Computed values

Q: What does revTPSS give for BaLuPd2P2 (barium lutetium palladium phosphide) (P-3m1, trigonal)?
A: The volume is 20 Å³ per atom.

Q: What does PET-OMat-S (machine-learned potential) give for AlB2-type MgB2?
A: The volume is 10 Å³ per atom.
Measurements on it find a volume of 9.68 Å³/atom (diffraction).

Task: estimate the r2SCAN+SOC result for InGa2AlAs4 (indium gallium aluminum arsenide) (I-42m, tetragonal).
Answer: volume 24 Å³ per atom

Task: estimate the PET-MAD-S 1.6 (machine-learned potential) result for Nb7MoC4 (niobium molybdenum carbide) (P3m1, trigonal).
Answer: volume 14 Å³ per atom

Task: estimate the DFT-PBEsol result for Pb2STe (I-42d).
Answer: volume 40 Å³ per atom

Task: estimate the DFT-r2SCAN result for AgS2 (silver sulfide) (Cc, monoclinic).
Answer: volume 22 Å³ per atom

Q: What does r2SCANh give for β-Ge3N4 (P63/m) (at 5 GPa)?
A: The volume is 12 Å³ per atom.

Q: What does DFT-HSE06 give for the Au-Ag-Sn compound Au4AgSn3 (Pmm2, orthorhombic) (+1% [001] uniaxial strain)?
A: The volume is 22 Å³ per atom.

Q: What does PET-OMat-S (machine-learned potential) give for Fe5In (P-3m1)?
A: The volume is 13 Å³ per atom.

Task: estimate the r2SCAN+D3(BJ) result for N2H8AtCl (F-43m, cubic).
Answer: volume 12 Å³ per atom

Task: estimate the MACE-MPA-0 (machine-learned potential) result for MgNb2O6 (Pbcn).
Answer: volume 12 Å³ per atom
Experimentally, it has a volume of 11.31 Å³/atom (diffraction).

Task: estimate the DFT-r2SCAN result for the Ni-Zn-Ga compound NiZnGa (P4_2/mmc, tetragonal).
Answer: volume 15 Å³ per atom